hexagonal Mo2N in P6_3/mmc by DFT (r2SCAN) → ΔHf -0.3 eV atom⁻¹ [lab value: Mo2N (I41/amd): formation enthalpy -81.89 kJ/mol (powder, 298 K, combustion calorimetry)]
LiCaAg2 in Fm-3m by DFT (r2SCAN) → ΔHf -0.2 eV atom⁻¹
LiAlWSiN4 in R3m by DFT (r2SCAN) → total magnetic moment per atom 0.0 μB/atom
cubic Cu2LaBaO6 (211) surface in Fm-3m by DFT (r2SCAN) → work function Φ 5.6 eV
orthorhombic MgTe2 (010) surface in Pnnm by DFT (r2SCAN) → γ_surf 0.3 J/m²
monoclinic TiCu3O4 in C2/m by r²SCAN+U with the gap of HSE06, with independent particles → extinction coefficient κ of the film at a wavelength of 193 nm 1.32, film refractive index at 193 nm 2.04
tetragonal HgCuAgGeTe4 in I-4, temperature: 300, bands: hse06, doping: 20 by Boltzmann transport at a constant relaxation time (r²SCAN's bands fitted to HSE06's, with spin-orbit coupling) → thermopower at 300 K for electron doping of 10²⁰ cm⁻³ within the constant scattering time approximation -44 μV K⁻¹, transport effective mass of electrons for n = 10²⁰ cm⁻³ at 300 K 0.20 m0, Nv*K* for electrons (n = 10²⁰ cm⁻³, T = 300 K) 2.0, doping-optimized n-type power factor at 300 K for a 10 fs scattering time 3.6 μW/(cm K²), n-type PF_max (best axis, 300 K, τ = 10 fs) 4.0 μW/(cm K²), peak σS² along the most favorable axis relative to σS² along the least favorable axis at equal n-type doping (300 K) 1.4
β′-Mg9Si5 by hybrid DFT (HSE06) → calculated VBM–CBM gap 0.2 eV
triclinic Mo2ZnF8 in P-1 by r²SCAN+U → ΔHf -2.7 eV atom⁻¹
cubic FeWSi (110) surface in F-43m, nonmagnetic calculation by DFT (r2SCAN) → γ_surf 3.2 J/m²
rhombohedral Nb3As2Te2 in R-3m by optB86b-vdW → total magnetic moment per atom 0.0 μB/atom
Co2Be6B in P-62m, (10-11) surface by DFT (r2SCAN) (remark: perhaps lowered by a distortion) → γ_surf 1.9 J/m²
tetragonal Cd3Si2As2Te4 in I-42d by r²SCAN+rVV10 → theoretical density 5.53 g/cm3, E_compound − E_competing phases 62 meV atom⁻¹, cohesive energy (E_coh) 2.97 eV atom⁻¹
Cs2PbSn in I4122, temperature: 300 by Boltzmann equation in PET-MAD, on a structure that the potential relaxed and DFT didn't → relative coherence contribution to the lattice thermal conductivity at 300 K (BTE, machine-learned potential) 31.00 %, relative weight of the four-phonon channel in the scattering of phonons that carry heat, from MLIP-based Boltzmann transport at 300 K 8.0 %, Λ at κ_cum/κL = 0.5 (MLP-based phonon BTE, 300 K) 17.6 nm, κ_lat (a axis, 300 K, MLIP-BTE) 0.25 W m-1 K-1, κL along b at 300 K (BTE, MLIP) 0.25 W m-1 K-1, lattice thermal conductivity along the c axis at 300 K (BTE, MLIP) 0.24 W m-1 K-1
Ca2Ni15Sb2 in R-3m by DFT (r2SCAN) → atomic volume 13 Å³ per atom
tetragonal NbSc4N5 in I4/m by DFT (r2SCAN) → minimum plasma energy ħω_p over all directions 4.17 eV, ωp (maximum over directions) 5.79 eV, plasma frequency ωp along a 4.17 eV, unscreened plasma frequency along b 4.17 eV, Drude plasma frequency for E ∥ c 5.79 eV, rms electron velocity at the Fermi level 6.23 10⁵ m/s